First-principles data

Sb₃AlN₃P in P3m1 was studied in HSE06, where its enthalpy of formation equals 0.26 eV atom⁻¹. Within AM05, TiMo₂V in F4̄3m is found to have an enthalpy of formation of -0.07 eV atom⁻¹. Within r2SCAN, YNiHgGe₂ in I4̄m2 (+0.75% biaxial strain in the (001) plane) is found to have a strain perpendicular to the (001) plane of -0.759 %. HfPt₂Cu in I4/mmm was studied in r2SCAN, where its cell volume per atom equals 15.5 Å³ per atom. Within r2SCAN, TiMoPtAl3 in Amm2 is found to have an enthalpy of formation of -0.63 eV atom⁻¹. Within PBEsol, Pt₅In in P2/m is found to have a mean density of states in a window of roughly ±0.4 eV centred on EF of 0.843 states/eV per atom. Within SevenNet-0 (machine-learned potential), EuAgSF in P4/nmm is found to have an elastic modulus C44 of 16.62 GPa, a Hill-averaged Poisson ratio of 0.349, a vL (polycrystal) of 3.684 km/s, an aggregate shear-wave velocity VS of 1.774 km/s and a θD from elastic constants of 222.7 K. ZrSiO₄ in I4₁/amd (+4.5% biaxial strain in the (110) plane) was studied in r2SCAN+D3(BJ), where its calculated energy gap equals 4.89 eV. Measurements on unstrained ZrSiO4 (I41/amd) find a band gap of 7.1 eV (estimate from synchrotron-excited luminescence spectra). HfZrBi in I4/mmm was studied in WC, where its cell volume per atom equals 23.3 Å³ per atom. Sr₆PtAg in Amm2 was studied in PET-OMat-S (machine-learned potential), where its G_VRH equals 8.67 GPa, its E_Hill equals 22.26 GPa, its Hill-averaged Poisson ratio equals 0.284, its vL (polycrystal) equals 2.607 km/s, its aggregate shear-wave velocity VS equals 1.431 km/s and its θD from elastic constants equals 138.1 K. Within MACE-MPA-0 (machine-learned potential), AgInTe2 in I-42d (remark: without LO-TO splitting) is found to have a highest-frequency Γ mode without LO–TO splitting of 153 cm-1. In the lab, it shows a highest zone-centre phonon of 168 cm⁻¹ (far-infrared reflectivity). Within rev-vdW-DF2, Sc₄Zn₃CdSn₄ in Imm2 is found to have a calculated energy gap of 0.00 eV. TaMoS₃Te in P3m1 was studied in r2SCAN+SOC, where its calculated energy gap equals 0.00 eV. Within r2SCAN, ZrTaV₂Ge₂ in P4mm is found to have an a of 3.644 Å, a c-axis lattice parameter of 7.203 Å, a ρ of 9.019 g cm⁻³, an avg. NN distance rNN of 2.613 Å and a mean nearest-neighbour (NN) distance of zirconium for a coordination number of 5 of 2.712 Å. Within PBEsol+SOC, ZnMoN₂ in P6₃mc is found to have a calculated energy gap of 0.00 eV. Within r2SCAN, PtAu₂ in C2/m (+2.4% uniaxial strain along [100], other dimensions held) is found to have a lowest ω_opt(Γ) (< 0 if imaginary) of 65.74 cm-1.